Computed values

At the PBE level, ScGaAlN<sub>3</sub> (I4mm, tetragonal) shows a V/N of 10.1 A^3/atom.

In the lab, unstrained Rb2GeS3 (C2/m) shows a volume of 30.40 Å³/atom (296 K, diffraction). According to MACE-MPA-0+D3(BJ) (machine-learned potential), Rb<sub>2</sub>GeS<sub>3</sub> (C2/m, monoclinic) (-0.5% biaxial strain in the (100) plane) has a V/N of 30.2 A^3/atom.

According to SevenNet-0 (machine-learned potential), MgLiBi (F-43m, cubic) (remark: without LO-TO splitting) has a highest optical phonon frequency at Γ of 313 1/cm.

According to PBE, InAlN2 (P3m1) (+1.5% biaxial strain in the (0001) plane) has a m<sub>e</sub>* of 0.13 m_0.

According to PET-OMat-S (machine-learned potential), TiNbCo4Al2 (P-4m2) (remark: without LO-TO splitting) has a highest optical phonon frequency at Γ of 382 1/cm.

In the lab, SiO2 (P41212) shows a volume of 14.11 Å³/atom (10 K, diffraction). According to PBE, α-cristobalite SiO<sub>2</sub> (P4<sub>1</sub>2<sub>1</sub>2, tetragonal) has a V/N of 15.3 A^3/atom.

At the SCAN level, Pb<sub>3</sub>HfNb<sub>2</sub>O<sub>9</sub> (Cmmm, orthorhombic) (remark: doubtful: it includes the strain energy of another functional's geometry) shows a formation enthalpy of -2.34 eV/atom.

At the LDA level, AsTe (Fm-3m) (-1% biaxial strain in the (111) plane) shows a V/N of 24.7 A^3/atom.